## TiSn3S2Se6 (Cm, monoclinic), 2D form, 1 layer
HSE06+D3 results
ionization potential: 6.5 eV

## K2LiInAs2 (Cmce), (110) surface, 4.9 Å film
GGA-PBEsol results
ionization potential: 3.3 eV

## ZrBrCl (R3m, rhombohedral), 2D form, 4 layers
N12-SX results
remark: doubtful
ionization potential: 4.2 eV

## TiSnS3Se (Pm), sheet, 1 layer
rVV10 results
remark: doubtful
ionization potential: 6.2 eV

## In2CrTeO8 (Cmmm), (010) surface, 10.3 Å film
r²SCAN results
ionization potential: 6.7 eV

## CdZn2S3 (Imm2, orthorhombic), (1 0 0) surface, 9.7 Å film
vdW-DF3-opt2 results
ionization potential: 6.1 eV

## BaAg2GeS4 (I222, orthorhombic), (0 1 0) surface, 10.3 Å film
HISS results
ionization potential: 6.2 eV

## BeZn3Se4 (R3m, rhombohedral), (11-20) surface, 3.9 Å film
HSE results
ionization potential: 6.6 eV

## FeF2 (C2/m, monoclinic), (1 1 0) surface, 9.2 Å film
HSE results
remark: not the ground state
ionization potential: 5.1 eV

## SnTeS4 (Pmn21), sheet, 1 layer
HISS results
ionization potential: 6.6 eV

## La2ZnPtO6 (P21/c), (010) surface, 5.7 Å film
HISS results
ionization potential: 6.6 eV

## PbZnTe2 (P3m1, trigonal), 2D form, 2 layers
r²SCAN+D3(BJ) results
remark: doubtful
ionization potential: 5.4 eV

## Ga5PSb4 (Imm2), (100) surface, 4.2 Å film
HSE results
ionization potential: 5.4 eV

## KFeMo2O8 (P-3m1, trigonal), (10-10) surface, 14.8 Å film
r²SCAN results
ionization potential: 5.9 eV

## In4NP3, (11-20)-cut slab, about 10 Å thick, with Sb for the outermost P
HSE results
ionization potential: 5.2 eV

## SnGeTe2 (Fdd2), (100) surface, 15.1 Å film
DFT-LDA results
ionization potential: 4.8 eV

## CdZn3S4 (Pmn21), (100) surface, 9.6 Å film
MS0 results
ionization potential: 6.2 eV

## BSe (R3m, rhombohedral), 2D form, 4 layers
PBEsol+D3(BJ) results
ionization potential: 4.8 eV

## CdSe (Pmmn, orthorhombic), (1 0 0) surface, 10.8 Å film
HSE results
ionization potential: 6.3 eV
experiment: CdSe (P63mc): ionisation energy = 6.6 eV (photoemission threshold)

## Li2TeF6 (P-31m), (11-20) surface, 10.1 Å film
HSE results
ionization potential: 8.6 eV

## MgCd4S3Se2 (R3m, rhombohedral), (11-20) surface, 8.3 Å film
r²SCAN+D3(BJ) results
ionization potential: 6.2 eV

## PtS2, neutral point defect Pt_S in a sheet, 36-atom cell
HSE results
remark: doubtful
ionization potential: 6.7 eV

## BaZnTiSe4 (P4/nbm, tetragonal), (1 0 1) surface, 9.6 Å film
mBEEF results
ionization potential: 5.6 eV

## perovskite YVO3 (Pnma, orthorhombic), (1 0 0) surface, 11.2 Å film
HSE results
ionization potential: 4.8 eV